| crystal | space group | case | measured | method | remark | calculated minimum direct band gap [eV] |
|---|---|---|---|---|---|---|
| ordered In$_{0.4}$Al$_{0.6}$P$_{0.6}$As$_{0.4}$ | R3m | - | - | r²SCAN+SOC | - | 1.438 |
| CuAu-ordered Ga$_{0.5}$Al$_{0.5}$As | P$\bar{4}$m2 | pressure: 2 GPa | - | HSE | - | 2.092 |
| CuBS2 | I-42d | +1.5% uniaxial strain along [001] | unstrained CuBS2 (I-42d): band gap = 3.61 eV (powder, UV-Vis diffuse reflectance) | GGA-PBEsol | - | 1.749 |
| CsScTe$_{2}$ | Ama2 | - | - | B3PW91 | - | 2.792 |
| NaCl-type MgSe | - | - | MgSe (zincblende, F-43m): band gap = 4.0 eV | GW (G0W0@PBE) | - | 3.856 |
| ordered Mg$_{0.5}$Cd$_{0.5}$S$_{0.75}$Te$_{0.25}$ | R3m | - | - | HSE | - | 1.423 |
| CuAlTe$_{2}$ | Pm | - | CuAlTe2 (I-42d): band gap = 2.06 eV | HSE06+D3 | doubtful | 1.462 |
| NaAsF6 | R-3 | - | - | PBE0@PBE | - | 9.024 |